DFT results

When Al$_2$Si$_2$O$_7$ in C2/c is calculated with DFT-r2SCAN, the incompressibility is 146 GPa. When FeCo3Ge in Cmcm is calculated with DFT-r2SCAN, the formation energy is -0.13 eV atom⁻¹. When the (3$\bar{1}$$\bar{2}$1) Fe$_4$AlSi$_3$ surface in R3 is calculated with DFT-r2SCAN, the surface energy is 2.05 J/m2. When Fe$_2$Co$_{13}$ in I4/mmm (double counting: fixed, bands: r2scan, kelvin: 600) is calculated with r²SCAN+DMFT at 600 K with a fixed double counting, paramagnetic, the DMFT gap in the paramagnetic phase is 0.0 eV, the maximum persistent local magnetic moment along one axis in the paramagnetic state (DMFT) is 2.32 μ_B and the largest DMFT instantaneous local moment m$_{inst}$ along the spin quantisation axis is 2.62 μ_B. We ran DFT-r2SCAN on ScIr2O6 in P-31m and found that its incompressibility is 186 GPa. When CoNb3S6 in P6322 is calculated with DFT-r2SCAN, the volume per atom is 17.5 A^3/atom. We ran DFT-r2SCAN on Cd$_2$Sn$_2$AsP$_3$ in C2 and found that its calculated E$_{gap}$ is 0.57 eV. We ran DFT-HSE06 on stannite CuZn$_2$InSe$_4$ and found that its calculated direct gap E$_g$^dir is 1.44 eV and its calculated E$_g$^SOC is 1.34 eV. When K2Ni3F8 in P21/c is calculated with r²SCAN+U, the formation energy is -2.52 eV atom⁻¹. When KBaP$_3$O$_9$·3H$_2$O in P$\bar{1}$ is calculated with r²SCAN0, the formation energy is -2.05 eV atom⁻¹. When α-NaMnO$_2$ in C2/m is calculated with r²SCAN+U+rVV10, the maximum magnetic moment on an individual atom is 3.32 μ_B, the magnetization is 0.00 T and the energy by which FM order is favored over the best competing order is -50 meV per magnetic atom. As measured, it has an ordered moment of 2.92 μB (for Mn, neutron powder diffraction). When the (021) Hf$_2$Ni$_3$Al$_5$ surface in Cmc2$_1$ (NSP calculation) is calculated with DFT-r2SCAN, the surface energy is 2.03 J/m2.